Calculated properties

Formula & Symmetry & System & Theory & Remark & Result & measured \\
\hline
Mg₂CdWTe₆ & Pmmn, orthorhombic & - & PET-OMAD-S (machine-learned potential) & - & volume 31.7 Å³/atom & - \\
Cd₄CoSe₅ & R3m, rhombohedral & pressurized to 2 GPa & PBEsol & - & volume 25.4 Å³/atom & - \\
Be₂RuPt & P4/mmm, tetragonal & [100]–[001] shear strain: +3.6% & r2SCAN+rVV10 & - & density of states within about 0.2 eV of the Fermi level 0.571 states/eV per atom; mean Fermi velocity 5.156 10⁵ m/s & - \\
Hf₂Zr₃MoN₆ & Cm, monoclinic & - & PET-OMat-S (machine-learned potential) & - & lowest optical phonon at the zone centre (negative if imaginary) 128.4 cm⁻¹ & - \\
chalcopyrite CuGaTe₂ & - & - & r2SCAN & - & mean electron effective mass 0.08 m_e & - \\
GaInO₃ & R32, rhombohedral & -1.5% uniaxial deformation along [0001] & r2SCAN & - & calculated smallest direct gap 2.564 eV & unstrained GaInO3 (β-Ga2O3 type, C2/m): band gap 3.3 eV (approximate) \\
Hf3ZrO8 & Pmm2 & +1.6% biaxial strain in the (001) plane, other dimensions held & PBE & - & energy relative to the unstrained cell 9.662 meV/atom; mean in-plane stress, positive in tension 8.702 GPa & - \\
CoB & Pnma, orthorhombic & - & r2SCAN & - & longest distance from Co to its first shell of neighbours 2.128 Å & - \\
TiVO₄ & Cm, monoclinic & (010) in-plane biaxial strain of +2.4%, no out-of-plane cell relaxation & PBEsol+U & - & largest spin moment on one atom 1.051 μB & - \\
14H-SiC & P3m1, trigonal & - & HSE06@PBE & - & calculated band gap 2.74 eV & SiC (6H, P63mc): band gap 3.05 eV \\
ordered Sn₀.₅Ge₀.₅O₂ & Immm, orthorhombic & - & r2SCAN & - & volume 10.7 Å³/atom & - \\
KAgWCl6 & F-43m & - & SevenNet-0 (machine-learned potential) & without LO-TO splitting & highest zone-center phonon frequency 332 cm-1 & - \\
trigonal Te & P3121 & +1% biaxial strain in the (0001) plane & AM05 & doubtful: the gap is so narrow that the bands may be crossed or inverted & calculated smallest direct gap 0.067 eV & unstrained Te (hexagonal, P3121): band gap 0.32 eV (electrical conductivity) \\
Al₂Se₃ & R-3c, rhombohedral & - & PBEsol & - & hole mass (harmonic mean over directions) 0.498 m_e & - \\
ordered GaTe₀.₅Se₀.₅ & R3m, rhombohedral & - & LDA & - & volume 26.1 Å³/atom & - \\
Rb2ReF6 & P-3m1 & - & vdW-DF-C09 & - & largest spin moment on one atom 2.204 μB & - \\
Cs2Pb2Cl3Br3 & P-4m2 & +3% biaxial strain in the (001) plane & HSE06 & - & calculated smallest direct gap 2.806 eV & unstrained CsPbBr1.5Cl1.5 (alloy, Pnma): band gap 2.72 eV \\
CuSbF₂Br₂ & P4mm, tetragonal & - & LDA & doubtful & lowest optical phonon at the zone centre (negative if imaginary) 27.66 cm⁻¹ & - \\
L12 Fe₃Au & - & - & PET-OMat-S (machine-learned potential) & - & formation energy 0.13 eV/atom & - \\
Li₃Ga₂FeS₆ & - & 2D slab & r2SCAN+rVV10 & not the ground state & largest spin moment on one atom 3.630 μB & - \\
Fe₂Co₃Pt & Cmmm, orthorhombic & (001) in-plane biaxial strain of -3%, no out-of-plane cell relaxation & PBE & - & mean distance to the nearest neighbour 2.403 Å; shortest distance from Co to its first shell of neighbours 2.380 Å; longest distance from Co to its first shell of neighbours 2.941 Å & - \\
Sr₂ZrSnO₆ & I4/m, tetragonal & - & PBE0@PBE & - & calculated smallest direct gap 6.795 eV & - \\
Ge5C3 & P-43m & +2% uniaxial strain along [001] & GFN1-xTB (tight binding) & - & calculated band gap 0.00 eV & - \\
Sc₂InGaO₆ & Cm, monoclinic & +1.5% uniaxial deformation along [010] & r2SCAN & - & calculated smallest direct gap 3.611 eV & - \\
2H-AlN & - & -1% uniaxial deformation along [11-20] & PBE & without LO-TO splitting & highest zone-center phonon frequency 710 cm-1 & AlN (F-43m): highest zone-centre phonon 646 cm⁻¹ (film, infrared spectroscopic ellipsometry) \\
CoNiGe₄ & R-3m, rhombohedral & - & LDA & - & density of states within about 0.2 eV of the Fermi level 0.330 states/eV per atom & - \\
ZrTi3O8 & C222 & +2.4% biaxial strain in the (010) plane & PBE & - & longest distance from O to its first shell of neighbours 2.103 Å; strain normal to the (010) plane -3.126 % & - \\
WMoP₂Br₂ & P-6m2, hexagonal & - & WC & - & density of states within about 0.2 eV of the Fermi level 0.903 states/eV per atom & - \\
CrC & P-6m2, hexagonal & in the WC lattice & PBEsol & - & density of states within about 0.2 eV of the Fermi level 0.443 states/eV per atom; mean Fermi velocity 2.814 10⁵ m/s; shear modulus (Hill average) 126.4 GPa; Young's modulus (Hill average) 265.4 GPa; elastic constant C11 249.3 GPa; elastic constant C12 8.69 GPa & - \\
Cs4SnPb3Br12 & Im-3m & - & MACE-MPA-0 (machine-learned potential) & - & volume 42.9 Å³/atom & - \\
Fe₄Co₂PtNi & C2/m, monoclinic & - & PET-OMat-S (machine-learned potential) & - & lowest optical phonon at the zone centre (negative if imaginary) 100.0 cm⁻¹ & - \\
ordered Sn₀.₂₅Si₀.₂₅Ge₀.₅ & P3m1, trigonal & - & PBE & - & volume 25.8 Å³/atom & - \\